Computed values

DFT (r2SCAN) predicts that stannite Cu2HgGeS4 (+1% biaxial strain in the (001) plane) has an out-of-plane strain ε⊥ for the (001) orientation of -1.361 %. DFT (PBE) predicts that HfTiV2O8 (Cm) has a largest on-site spin moment of 0.928 μB. DFT (PBE) predicts that MgCdZnO3 (P3m1) (+1.5% uniaxial strain along [1-100], other dimensions held) has a lowest optical-branch frequency at the BZ center (negative for an imaginary mode) of 90.00 cm^-1. DFT (PBE) gives NbWO4 (I-4m2) (+2.4% biaxial strain in the (001) plane) a density of states within about 0.2 eV of the Fermi energy of 0.281 states/eV per atom, an E_strain of 27.88 meV per atom and a ⟨σ∥⟩ (tension positive) of 15.53 GPa. MACE-MPA-0 (machine-learned potential) predicts that InGa2AlO6 (Cm, monoclinic) has a G_Hill of 63.13 GPa, an E_VRH of 164.7 GPa, a Poisson's ratio νH in the Hill approximation of 0.305, a longitudinal sound speed in the polycrystalline material of 6.407 km/s, a polycrystalline shear wave velocity of 3.396 km/s and an elastic-constant Debye temperature TD of 501.4 K. DFT (PBEsol) gives Sn3GeO8 (C2/m, monoclinic) a minimum first-shell coordination distance d_min of Sn of 2.027 Å and a largest Sn–ligand distance in the first coordination shell of 2.089 Å. DFT (PBEsol) predicts that TaNbO5 (Pm) (+2% biaxial strain in the (001) plane) has a ⟨σ∥⟩ (tension positive) of 9.118 GPa. DFT (r2SCAN) predicts that half-Heusler MnCoSb (F-43m) (remark: doubtful) has a density of states within about 0.2 eV of the Fermi energy of 0.645 states/eV per atom, an avg. Fermi velocity vF of 3.425 10⁵ m/s, a spin polarization near the Fermi level of 63.54 % and a largest on-site spin moment of 3.754 μB. DFT (PBE) gives CuSn4 (Ccce) (+3% biaxial strain in the (010) plane, other dimensions held) an average nearest-neighbor distance of 2.856 Å, a minimum first-shell coordination distance d_min of Sn of 2.856 Å and a largest Sn–ligand distance in the first coordination shell of 3.445 Å. DFT (PBE) gives Ca2WMoO8 (C2) a formation enthalpy of -2.6 eV/atom. HSE06@PBE gives WSSe (P-3m1, trigonal) (-2% biaxial strain in the (0001) plane) a theoretical band-gap energy of 0.8 eV. In experiments on WSSe (P3m1), the optical gap is 1.84 eV (film, 1 layer, photoluminescence band centre). DFT (PBE) gives matlockite-type BaFI (-1.5% uniaxial strain along [110]) a unit-cell edge length a of 4.589 Å, a c-axis lattice parameter of 8.769 Å, a ρ_calc of 5.094 g/cm3, an average nearest-neighbor distance of 2.995 Å, a minimum first-shell coordination distance d_min of Ba of 2.700 Å and a largest Ba–ligand distance in the first coordination shell of 2.700 Å. In the lab, BaFI (P4/nmm) shows a density of 5.45 g/cm³ (Eu-doped). In the lab, unstrained BaFI (P4/nmm) shows a = 4.654, c = 7.962 Å (diffraction). DFT (PBEsol) gives Si3Ge2Sn (P3m1, trigonal) (-1.2% biaxial strain in the (10-10) plane) a density of states within about 0.2 eV of the Fermi energy of 0.100 states/eV per atom, an E_strain of 3.057 meV per atom and a ⟨σ∥⟩ (tension positive) of -1.745 GPa. MACE-MPA-0 (machine-learned potential) predicts that VAl2 (P6/mmm) has a lowest optical-branch frequency at the BZ center (negative for an imaginary mode) of -41.33 cm^-1. DFT (PBEsol) predicts that Hf2Au (I4/mmm) (+1.5% biaxial strain in the (001) plane) has an out-of-plane strain ε⊥ for the (001) orientation of -1.986 %. mBJ predicts that Ag2CO3 (P63/mmc, hexagonal) has a CBM effective mass of 0.61 m0.